First-principles data

| Formula | Space group | System | Theory | Remark | Calculated energy gap [eV] | experiment |
|---|---|---|---|---|---|---|
| TaPt$_3$ | Pmmn, #59 | - | DFT-PBEsol | - | 0.0 | - |
| Li$_7$Mg | Im$\bar{3}$m, #229 | - | DFT-PBE | - | 0.0 | - |
| 1T-tin(IV) selenide | - | - | HSEsol | - | 0.9 | band gap = 0.97 eV (CdI2 type, single crystal, 300 K, indirect, forbidden transitions, optical absorption edge) |
| PbSe (lead(II) selenide) | Cmcm, #63 | freestanding sheet, 3 layers thick | HSE06@PBE | - | 1.4 | bulk PbSe (phase not stated): band gap = 0.26 eV (298 K, direct, at L, optical absorption) |
| V3Mn | Cmmm | (010) surface, 8.5 Å film | DFT-PBE | doubtful | 0.0 | - |
| CsCl-type ruthenium monosilicide | - | (110) surface, 16.5 Å thick | DFT-PBEsol | - | 0.0 | bulk RuSi (P213): band gap = 0.26 eV (electrical transport) |
| CrMnAs$_2$ | - | (010)-oriented film, thickness: approx. 12 Å, indexing: ordered cell, substitution: V for outermost Cr | revPBE | - | 0.0 | - |
| B1 zinc(II) oxide | - | (001) surface, 8.5 Å thick | HSE06@PBE | - | 2.5 | bulk ZnO (phase not stated): band gap = 3.2 eV (near room temperature) |
| Zr$_2$GeSi$_3$N$_8$ | C2/m, #12 | - | DFT-PBE | - | 0.3 | - |
| ordered Ga$_{0.5}$Al$_{0.5}$N | P3m1, #156 | (11$\bar{2}$0) surface, 7.9 Å thick | HSE06@PBE | - | 3.3 | - |
| LiMg$_2$Pt | Fm$\bar{3}$m, #225 | (110) surface, 11.3 Å thick | DFT-PBEsol | - | 0.0 | - |
| Ga$_2$Te$_2$ClI | P2/m, #10 | freestanding sheet, 2 layers thick | HSE06@PBE | - | 2.4 | - |